Simulation summary

Se on the Te site (SeTe) (site 1 of 3) in ordered Mg0.5Cd0.5S0.5Te0.5 (space group P3m1) (site fraction 1/12) was studied in DFT-r2SCAN, where its lattice parameter a equals 4.333 Å, its c equals 21.15 Å, its doped-site bond distance d_avg, averaged over the 4 nearest neighbours equals 2.635 Å and its atomic volume change ΔΩ/Ω0 equals -0.938 %.
Within DFT-r2SCAN, Ta substituting for Y in YIr2 (space group P63/mmc) (8.33% Ta) is found to have a lattice parameter a of 5.316 Å, a c of 8.654 Å, a doped-site bond distance d_avg, averaged over the 16 nearest neighbours of 3.103 Å and an atomic volume change ΔΩ/Ω0 of -0.890 %.
Within DFT-r2SCAN, Pb on the In site (PbIn) (site 2 of 2) in In3Ga2AlSb6 (space group P-4m2) (site fraction 1/6) is found to have a lattice parameter a of 4.511 Å, a c of 19.25 Å, a doped-site bond distance d_avg, averaged over the 4 nearest neighbours of 2.954 Å and an atomic volume change ΔΩ/Ω0 of 1.920 %.
Within DFT-r2SCAN, Ir substituting for Ni in L12 PtNi3 (space group Pm-3m) (1 in 24) is found to have a lattice parameter a of 3.639 Å, a doped-site bond distance d_avg, averaged over the 12 nearest neighbours of 2.596 Å and an atomic volume change ΔΩ/Ω0 of 1.161 %.
Be substituting for Si in B20 NiSi (space group P213) (1 in 16) was studied in DFT-r2SCAN, where its lattice parameter a equals 4.441 Å, its doped-site bond distance d_avg, averaged over the 7 nearest neighbours equals 2.396 Å and its atomic volume change ΔΩ/Ω0 equals -1.590 %.
Hf3Mn2Ir (space group P4/mmm) was studied in DFT-r2SCAN, where its lattice parameter a equals 3.182 Å and its c equals 9.579 Å.
Within DFT-r2SCAN, La substituting for Hf in CuInHfO4 (space group Pmc21) (1 in 4) is found to have a lattice parameter a of 3.309 Å, a lattice parameter b of 9.749 Å, a c of 5.423 Å, a doped-site bond distance d_avg, averaged over the 6 nearest neighbours of 2.484 Å and an atomic volume change ΔΩ/Ω0 of -1.223 %.
magnesium carbodiimide (MgCN2) (space group R-3m) was studied in DFT-HSE06, where its lattice parameter a equals 3.276 Å and its c equals 14.09 Å. Measurements on it find a = 3.273, c = 14.128 Å (powder X-ray diffraction).